First-principles data

compound & space group & case & functional & remark & result & measured \\
\hline
Ca₂ScReO₆ & Fm3̄m & - & DFT-PBEsol & - & average DOS within approximately ±0.4 eV of the Fermi level 0.380 states/eV per atom & - \\
Ni7Si4 & P-6m2 & - & DFT-PBE & - & average DOS within approximately ±0.4 eV of the Fermi level 0.504 states/eV per atom & - \\
Y₂CF & R3̄m & - & optB88-vdW & - & average DOS within approximately ±0.4 eV of the Fermi level 0.388 states/eV per atom & - \\
PtNiGe2 & Pmn21 & - & DFT-r2SCAN & - & average DOS within approximately ±0.4 eV of the Fermi level 0.288 states/eV per atom & - \\
FeCoPtNi & Pmmm & - & PW91 & - & average DOS within approximately ±0.4 eV of the Fermi level 0.805 states/eV per atom; spin polarization near the Fermi level -37.81 %; largest atomic spin magnetic moment 2.878 μB & - \\
FePdPt2 & P4/mmm & - & DFT (LDA) & - & average DOS within approximately ±0.4 eV of the Fermi level 1.186 states/eV per atom; spin polarization near the Fermi level -42.09 %; largest atomic spin magnetic moment 3.075 μB & - \\
NiPt₂ & Fm3̄m & - & DFT-PBEsol & - & average DOS within approximately ±0.4 eV of the Fermi level 1.399 states/eV per atom; spin polarization near the Fermi level -32.09 %; largest atomic spin magnetic moment 0.884 μB & - \\
TaNbMo2As4 & P-1 & 2 + 2 superlattice & DFT-PBE & - & average DOS within approximately ±0.4 eV of the Fermi level 0.561 states/eV per atom & - \\
FeCo2Mn & P4/mmm & - & DFT-PBE & - & average DOS within approximately ±0.4 eV of the Fermi level 1.542 states/eV per atom; spin polarization near the Fermi level 27.81 %; largest atomic spin magnetic moment 1.621 μB & - \\
ordered Zr₀.₅Ti₀.₅N & P3̄m1 & 4 + 4 superlattice & DFT-PBE & - & average DOS within approximately ±0.4 eV of the Fermi level 0.351 states/eV per atom & - \\
Pb₄MnFeSe₄Te₂ & P3m1 & 2 + 2 superlattice & DFT-PBEsol & - & average DOS within approximately ±0.4 eV of the Fermi level 0.455 states/eV per atom; spin polarization near the Fermi level -39.53 %; largest atomic spin magnetic moment 4.208 μB & - \\
Be₄CuMg & F4̄3m & - & DFT-PBE & - & average DOS within approximately ±0.4 eV of the Fermi level 0.213 states/eV per atom & - \\
Zr2MoWGe4Si4 & Pmm2 & 1 + 1 superlattice & PBE+SOC & - & average DOS within approximately ±0.4 eV of the Fermi level 0.388 states/eV per atom & - \\
CdB & P6₃/mmc & - & WC & doubtful & average DOS within approximately ±0.4 eV of the Fermi level 0.281 states/eV per atom & - \\
Pd & - & - & RPBE & doubtful & average DOS within approximately ±0.4 eV of the Fermi level 1.627 states/eV per atom & - \\
InAlPBi & P3m1 & - & DFT-r2SCAN & - & average DOS within approximately ±0.4 eV of the Fermi level 0.211 states/eV per atom & - \\
TiTaN & Cmmm & - & LAK & - & average DOS within approximately ±0.4 eV of the Fermi level 0.512 states/eV per atom & - \\
Li₂MgAg & P4/mmm & 1 + 1 superlattice & DFT-r2SCAN & - & average DOS within approximately ±0.4 eV of the Fermi level 0.323 states/eV per atom; shear modulus (VRH average) 14.12 GPa; polycrystalline Young's modulus (Hill) 37.32 GPa; Poisson's ratio from the Hill-averaged bulk and shear moduli 0.322 & - \\
AlInB2N4 & P3m1 & 3 + 3 superlattice & DFT-PBEsol & - & average DOS within approximately ±0.4 eV of the Fermi level 0.047 states/eV per atom & - \\
V2CP MAX phase & P63/mmc & - & DFT-r2SCAN & - & average DOS within approximately ±0.4 eV of the Fermi level 0.455 states/eV per atom & - \\
NbMoCSi & P3m1 & - & DFT-r2SCAN & - & average DOS within approximately ±0.4 eV of the Fermi level 0.584 states/eV per atom & - \\
bcc V & - & - & SCAN & - & average DOS within approximately ±0.4 eV of the Fermi level 1.550 states/eV per atom; isotropically averaged Drude plasma energy 8.404 eV; product of resistivity and electron mean free path, averaged over directions 3.413 10⁻¹⁶ Ω m² & plasma energy = 5.29 eV (from infrared Drude fit, optical) \\
TaNbPSbS₂ & Cm & 1 + 1 superlattice & AM05 & doubtful: the average over energy may be far from the value at the Fermi level itself, and can even change the other way & average DOS within approximately ±0.4 eV of the Fermi level 0.404 states/eV per atom & - \\
Pt₂NiPdGe₄ & Pm & 1 + 1 superlattice & r2SCAN+rVV10 & - & average DOS within approximately ±0.4 eV of the Fermi level 0.300 states/eV per atom & - \\
MoB4 & Immm & - & WC & - & average DOS within approximately ±0.4 eV of the Fermi level 0.101 states/eV per atom & - \\
Al & - & - & DFT-PBEsol & - & average DOS within approximately ±0.4 eV of the Fermi level 0.390 states/eV per atom; isotropically averaged Drude plasma energy 12.45 eV; product of resistivity and electron mean free path, averaged over directions 5.013 10⁻¹⁶ Ω m² & plasma energy = 15.1 eV (Drude plasma energy), product of resistivity and mean free path = 7.6 10⁻¹⁶ Ω m² (single crystal, by Fuchs' model, residual resistivity against thickness) \\
LiTaNCl & P6̄m2 & - & PW91 & doubtful & average DOS within approximately ±0.4 eV of the Fermi level 0.396 states/eV per atom & - \\
ZrTaCN & P4/mmm & - & DFT (LDA) & - & average DOS within approximately ±0.4 eV of the Fermi level 0.326 states/eV per atom & - \\
Mo & - & - & DFT-r2SCAN & - & average DOS within approximately ±0.4 eV of the Fermi level 0.596 states/eV per atom; isotropically averaged Drude plasma energy 8.642 eV; product of resistivity and electron mean free path, averaged over directions 6.243 10⁻¹⁶ Ω m² & plasma energy = 7.46 eV (Drude fit by eye to infrared optical constants); Mo (Im-3m): product of resistivity and mean free path = 7.7 10⁻¹⁶ Ω m² (film, 295 K, by Fuchs' model, Fuchs-Sondheimer fit of resistivity against thickness) \\
HfZrS₂SeTe & Pm & 2 + 2 superlattice & DFT (LDA) & - & average DOS within approximately ±0.4 eV of the Fermi level 0.204 states/eV per atom & - \\
body-centered tetragonal In & - & - & DFT-PBE & - & average DOS within approximately ±0.4 eV of the Fermi level 0.476 states/eV per atom; isotropically averaged Drude plasma energy 10.02 eV; in-plane Drude plasma frequency 10.11 eV; bare c-axis plasma frequency ωp,c 9.839 eV; product of resistivity and electron mean free path, averaged over directions 7.548 10⁻¹⁶ Ω m²; basal-plane resistivity scaling figure of merit (ρ0λ) 7.380 10⁻¹⁶ Ω m² & plasma energy = 10.9 eV (unrestricted Drude plus two-Lorentz fit) \\
cubic Laves phase HfFe₂ & - & - & LDA (VWN) & - & average DOS within approximately ±0.4 eV of the Fermi level 0.957 states/eV per atom; spin polarization near the Fermi level -9.67 %; largest atomic spin magnetic moment 1.741 μB & - \\